Simulation summary

YSi [Cmcm] (0.2 at.% excess Y) was studied in PBEsol + dilute-defect thermodynamics (remark: the same calculation in r2SCAN missed its lab check on diffusion in compounds), where its effective activation energy at 300 °C of diffusion by the Y vacancy, formation plus migration (along a) equals 6.22 eV, its effective activation energy at 300 °C of diffusion by the Y antisite-vacancy pair, formation plus migration (along a) equals 3.64 eV and its effective activation energy at 300 °C of diffusion by the Y interstitial, formation plus migration (along a) equals 5.20 eV.
the Zr-Cu-Zn compound Zr3Cu2Zn [Fd-3m] (r²SCAN geometry) was studied in PBEsol, where its product ρλ of resistivity and mean free path (constant mean free path) equals 18.2 ×10⁻¹⁶ Ω m².
Within optB88-vdW//rev-vdW-DF2, Al–acac bond breaking (Al(acac)Cl* → AlCl* + acac*) on the Al/Rh-terminated RhAl(110) slab (acac: acetylacetonate) (remark: the same calculation in rev-vdW-DF2 missed its lab check; no saddle was found on the path) is found to have an energy of the proposed path's top above the adsorbed reactant of 0.99 eV.
Within r2SCAN + T-matrix and Boltzmann transport, hafnium on the gallium site in beta-Ga2O3 (1×10²⁰ defects per cm³ on octahedral gallium sites, each of charge +1, ignoring scattering by free electrons and holes, mean over crystal directions) (remark: this method missed its lab check on dopants that give free carriers; the defect's scattering is probably a little low; probably a little high, from the phonon mesh) is found to have a reduction of the lattice thermal conductivity at 300 K of 22 % and an added thermal resistivity at 300 K of 15 m K/kW.
Within HSE06 on r2SCAN geometries, an O atom (bonded to 1 In and 1 Ga; to 1 In, 1 Ga and 1 Zn without the defect; 2.99 Å from the defect) at an O vacancy holding two H (charge 0; as two H on metals; the missing O was bonded to 2 In and 1 Zn; nearest metals In at 2.0 Å, In at 2.1 Å, Zn at 2.2 Å, Ga at 2.9 Å and Zn at 3.3 Å) in amorphous InGaZnO4 quenched at 3 K/ps (remark: such values missed their lab check; a learned potential made the glass) is found to have a quadrupole coupling C_Q of ¹⁷O of 5.47 MHz.
SiF3-CH(SiH3)2(aq) (before the bond indicated by the dash is attacked) was studied in ωB97M-V/SMD//B3LYP-D4, where its Si-C Wiberg bond order (bond to the leaving group) equals 0.82, its intrinsic atomic orbital charge on the central Si equals 2.03 e, its intrinsic atomic orbital charge on the leaving C equals -1.34 e, its HOMO energy equals -11.212 eV and its LUMO energy (may be a diffuse state) equals 0.813 eV.
Within PBEsol, 3.12 cat.% Al + 3.12 cat.% Ga co-doped tetragonal Hf0.5Zr0.5O2 (P42/nmc) with compensating O vacancies on 1.56% of O sites (zero stress, one Hf15Zr15AlGaO63 special quasirandom structure (SQS)) (remark: not checked against measurements; the tetragonal cell has distorted in this method) is found to have a shortest edge of the pseudocubic cell of 5.053 Å, a middle edge of the pseudocubic cell of 5.056 Å and a longest edge of the pseudocubic cell of 5.162 Å.
Within r2SCAN on HSE06 geometries, Cr on Hf's site in monoclinic HfO2 [P21/c] (charge +2, spin 1, about C1 symmetry, nucleus: O with 3 Hf at 2.05 to 2.14 Å, 5.23 Å from the atom with the most spin) (remark: a lower, rearranged state exists; in a test radical the isotropic part was over 25% off the all-electron value) is found to have an isotropic ¹⁷O hyperfine coupling a of -9.34 MHz and an axial ¹⁷O hyperfine coupling b (A∥ = a + 2b) of -9.24 MHz.
Within harmonic transition-state theory on optB88-vdW//rev-vdW-DF2, the elementary step CH2C(O)O* + O* → CHC(O)O* + OH* on Mo(321) (remark: the same calculation in rev-vdW-DF2 missed its lab check on barriers) is found to have a log10 of the forward rate constant in s⁻¹ (200 °C, per site at unit coverages) of 0.2, a log10 of the forward rate constant in s⁻¹ (300 °C, per site at unit coverages) of 2.4, a log10 of the forward rate constant in s⁻¹ (400 °C, per site at unit coverages) of 4.0 and a log10 of the backward rate constant in s⁻¹ (300 °C, per site at unit coverages) of 5.1.
Within HSE06, F on O's site in amorphous In-Zn oxide (In:Zn = 2:1) (at an O site originally bonded to In at 2.07 Å, In at 2.15 Å, In at 2.23 Å, In at 2.52 Å, Fermi level at the conduction band minimum, against ½F2 and ½O2) (remark: a learned potential made the glass; not checked against measurements; one site in one model) is found to have a formation energy (charge +1) of -1.53 eV.
Within r2SCAN+rVV10 on rescaled rev-vdW-DF2 geometries, B penetration into Cu(111) (2.0 × 10¹⁴ B atoms/cm², migration from the most favorable site no deeper than 2.15 Å to the most favorable one 2.15–4.3 Å deep) (remark: not checked against measurements) is found to have an overall barrier (without zero-point energy) of 1.41 eV.
The complex formed by phosphorus on the carbon site and a carbon vacancy in 4H-SiC [P6_3mc] (4H polytype, charge 0, spin 1/2, on the hexagonal site of C and the quasi-cubic site of C, about Cs symmetry, nucleus: Si with 2 C at 1.95 Å, 1 P at 2.26 Å and 1 Si at 2.37 Å, 2.83 Å from the atom with the most spin) was studied in PBEsol on HSE06 geometries (remark: this charge is never the stable one; the isotropic part lacks core polarization), where its isotropic ²⁹Si hyperfine coupling a equals -2.04 MHz and its axial ²⁹Si hyperfine coupling b (A∥ = a + 2b) equals -3.97 MHz.
Within HSE06-D3(BJ)//r2SCAN+rVV10 with a CCSD(T) cluster correction, the etch step H2O2(g) → H2O (near the surface, with no covalent bond to it) + O (on its neighbour Si and the site's own Si), with the surface's Si-Si (the named bond) parted (the first reaction of H2O2 near the Si-Si back bond of (*Si)2Si(OH)2; once the site has reacted with 1 H2O) on Si(111):H with one H per top Si (periodic surface cell, 1.15 nm² in area) (remark: r2SCAN+rVV10 missed its lab check on barriers; another bond may react more easily) is found to have an activation barrier (from the adsorbed state) of 0.98 eV, a transition-state energy (relative to the separated reactants) of 0.49 eV and a reverse barrier of 6.16 eV.
The reaction MoCp2H2 → MoH(C5H5)2* + H* (MoCp2H2 = bis(cyclopentadienyl)dihydridomolybdenum) at a full inhibitor layer of acetic acid (bound by AcOH → C2H3O2* + ½ H2; 7.4 per nm²), less one molecule per cell, on bare tungsten(110) (1.48 nm² of surface per supercell) was studied in r2SCAN+rVV10 (remark: not checked against measurements; from a constrained structure, not a true saddle; its electronic state is in doubt; the inhibitors move aside, over an unknown barrier), where its transition-state energy (relative to the separated reactants) equals 2.99 eV, its activation barrier (from the adsorbed state) equals 3.43 eV and its shift of the transition-state energy by the inhibitor (inhibited less uninhibited surface, each at its best site) equals 8.05 eV.
Within RPBE//r2SCAN+rVV10, the reaction 1/2 Br2(g) → Br(surface) on initially bare Au(100), after adsorbing 0.7 Br per nm² (1.34 nm² cell) (remark: r2SCAN+rVV10 missed its lab check) is found to have a mean reaction energy (from zero up to this coverage) of -0.81 eV.
The reaction CCTBA → Co2(CO)5(C6H10)* + CO (CCTBA = dicobalt hexacarbonyl tert-butylacetylene) on a-SiO2 (4.1 OH/nm²) (1.45 nm² slab cell, gas phase at 10 Pa) was studied in transition-state theory on optB88-vdW//r2SCAN+rVV10 (remark: r2SCAN+rVV10 missed its lab check on sticking probabilities; a lower path may exist; one patch of a glass that a learned potential made; the saddle may be that of another motion; the slab has a lower form), where its Arrhenius activation energy of the reaction from the adsorbed state (250 °C) equals 1.68 eV, its log10 of the rate constant of the reaction from the adsorbed state in s⁻¹ (250 °C) equals -1.0, its log10 of the reverse rate constant in s⁻¹ (250 °C) equals 9.6 and its log10 of the reaction probability per collision (250 °C) equals -8.6.
C14 ZrAl2 [P6_3/mmc] was studied in optB88-vdW//rev-vdW-DF2, where its energy of formation equals -0.54 eV/atom. Experiment gives ZrAl2 (P63/mmc) a formation enthalpy of -147 kJ/mol (298.15 K, value recommended from a review of earlier thermodynamic measurements).
Within r2SCAN on r2SCAN+rVV10 geometries, a free-standing (110) film of 7 cation layers cut from zinc blende (F-43m) AlN (indexed on a 4.4 × 4.4 × 4.4 Å cell, bare) (remark: not checked against measurements) is found to have a surface energy (mean of both faces) of 2.55 J/m2, an energy relative to the bulk wurtzite (P63mc) phase of 659.8 meV per cation, an energy of the crystal that it was cut from relative to the bulk wurtzite (P63mc) phase of 48.1 meV per cation and a magnitude of the difference between its faces' vacuum levels of 0.00 eV.
An O atom (bonded to 1 In and 3 Zn; 3.69 Å from the defect) at interstitial H (charge -1; as a hydroxyl; nearest metals Zn at 2.4 Å, In at 2.5 Å, Zn at 2.7 Å, Zn at 2.7 Å and In at 2.9 Å) in amorphous In-Ga-Zn oxide (In:Ga:Zn = 2:1:2) was studied in r2SCAN (remark: such values missed their lab check; a learned potential made the glass; metals trap two of the electrons, and in HSE06 such forms are almost never as stable as charge +1; includes a lasting rearrangement of the glass), where its quadrupole coupling C_Q of ¹⁷O equals -2.35 MHz and its field-gradient asymmetry η equals 0.46.
Within PBE0-D3(BJ)//ωB97X-D3(BJ), the gas-phase dissociative electron attachment e⁻ + ZnMe(OMe) → ZnMe + OCH3⁻ (remark: not checked against measurements) is found to have a thermochemical threshold energy at 0 K of 2.12 eV.
Within r2SCAN, an O vacancy occupied by two H in amorphous In-Zn oxide with In:Zn = 5:1 (remark: a learned potential made the glass; not checked against measurements) is found to have a standard deviation over sites of the lowest single-hop barrier (charge 0, H moves among the metals) of 0.23 eV.
Within HSE06-D3(BJ)//r2SCAN+rVV10, the etch step (*Ge)(*GeH)(*Si)SiH + HCl(g) → (*Ge)(*Si)SiHCl + *GeH2 (HCl breaking the Si-Ge dimer bond) on Si0.5Ge0.5(100)-(2×1), with one H on each dimer atom (bonded neighbors of one Si in the initial state: H (1.49 Å), Si (2.36 Å), Ge (2.40 Å), Ge (2.45 Å), lateral cell area 1.22 nm²) (remark: not checked against measurements; one random arrangement of the alloy) is found to have an adsorption energy before reaction (negative if bound) of -0.20 eV and a reaction energy (from the separated reactants to the product) of -0.89 eV.
An aluminum vacancy in Al-Zr compound Al3Zr [I4/mmm] (Al site (4c) in the ZrAl3-type structure) was studied in r2SCAN + dilute-defect thermodynamics (remark: not checked against measurements), where its effective formation energy at low temperature (stoichiometric crystal) equals 1.74 eV.
a V_O–H complex near the Si(001)/HfO2 interface (0.3 Å into the amorphous HfO2 from interface 1, the upper (001) face of Si against HfO2) was studied in HSE06 (remark: one site in one model; the passivant doesn't stay bonded at the defect; the defect moves or rebonds away from this site), where its net spin moment (charge state +2) equals 1 μB, its length of the H atom's shortest bond, to O (charge state +2) equals 0.972 Å, its intrinsic atomic orbital (IAO) charge of the H atom (charge state +2) equals 0.39 e and its largest Hirshfeld spin of one atom, on Si (charge state +2) equals 0.13 μB.
EtSH adsorbed on bare Ni(111) (coverage 1.20 per nm², intact) was studied in vdW-DF2 (remark: the same calculation in r2SCAN+rVV10 missed its lab check; at best metastable, as a reacted form is lower in r2SCAN+rVV10), where its adsorption energy (negative if bound) equals -0.75 eV.
Within HSE06 on r2SCAN+rVV10 geometries, P21/c HfO2 with 6.25% of the cations replaced by Sc, charge-balanced by O vacancies at 1.56% site concentration (epitaxially strained to the (111) plane of the polar phase at -1% biaxial strain, in its own lowest-energy orientation, single Hf30Sc2O63 SQS) (remark: not checked against measurements; the monoclinic phase is strongly distorted) is found to have a computed band gap (counting any defect levels) of 5.37 eV.
A Zn atom (bonded to 5 O; 3.52 Å from the defect) at an O vacancy holding one H (charge +1; as H on metal; the missing O was bonded to 3 In and 1 Zn; nearest metals Zn at 1.9 Å, In at 2.1 Å, In at 2.5 Å, In at 2.6 Å and Zn at 3.5 Å) in a-InGaZnO (In:Ga:Zn = 2:1:1) was studied in r2SCAN (remark: such values missed their lab check; a learned potential made the glass; the sign means little, as η is near 1), where its quadrupole coupling C_Q of ⁶⁷Zn equals 7.8 MHz and its field-gradient asymmetry η equals 0.96.
Li7Ge2 [Cmmm] (r2SCAN structure, axes c < a < b) was studied in HSE06, where its ballistic conductance per area (across the (001) plane) equals 0.217 ×10¹⁵ S/m², its ballistic conductance per area (across the (100) plane) equals 0.131 ×10¹⁵ S/m², its ballistic conductance per area (across the (010) plane) equals 0.0615 ×10¹⁵ S/m², its ballistic conductance per area (across the (110) plane) equals 0.114 ×10¹⁵ S/m², its ballistic conductance per area (across the (101) plane) equals 0.207 ×10¹⁵ S/m² and its ballistic conductance per area (across the (011) plane) equals 0.209 ×10¹⁵ S/m².
neutral aqueous hydrolysis of the Si–O linkage in a Si(NH2)(OH)2-OSiH3 cluster representing silicon oxynitride (associative route in pure H₂O, 3 explicit waters in addition to the reactants) was studied in ωB97M-V/C-PCM//B3LYP-D4 (remark: this method missed its lab check), where its Gibbs energy of the reactant complex relative to the separated reactants (25 °C) equals 9.6 kJ/mol, its Gibbs energy of the first transition state relative to the separated reactants (Si-O forms and 2 H transfers, 25 °C) equals 61.1 kJ/mol, its Gibbs energy of the intermediate relative to the separated reactants (adduct, 25 °C) equals -5.8 kJ/mol, its Gibbs energy of the second transition state relative to the separated reactants (Si-O breaks, 25 °C) equals 64.8 kJ/mol and its Gibbs energy of the product complex relative to the separated reactants (25 °C) equals 19.2 kJ/mol.
Within r2SCAN + SOC, Nb3Sb [Pm-3n] (r2SCAN structure) is found to have a product ρλ of resistivity and mean free path (constant mean free path) of 33.6 ×10⁻¹⁶ Ω m².
the first transition state in the aqueous cleavage of the Si-Si bond of SiF3-SiH3 (a cluster model of silicon) by HF (3 further explicit waters, etchant at 1 mol/L, associative path; at this point: Si-F forms and 2 H transfers) was studied in B3LYP-D4/C-PCM, where its Si-Si distance (bond to the leaving group) equals 2.328 Å, its magnitude of the imaginary frequency equals 90 cm-1, its Si-F distance (forming bond) equals 2.558 Å and its angle between the forming bond and the bond to the leaving group equals 72 degrees.
The ligand transfer F* + SiCl2(CH3)2 → Cl* + SiFCl(CH3)2, which hands Cl to a top In atom (originally bonded to 3 O and 3 F) on fluorinated bixbyite In2O3(111) with 3.4 F/nm² (periodic surface cell, 1.78 nm² in area) was studied in r2SCAN+rVV10, where its zero-point correction to the activation barrier (from the adsorbed state) equals 0.01 eV, its zero-point correction to the transition-state energy (relative to the separated reactants) equals 0.03 eV, its zero-point correction to the adsorption energy before reaction equals 0.02 eV and its zero-point correction to the reaction energy (from the separated reactants to the separated products) equals 0.01 eV.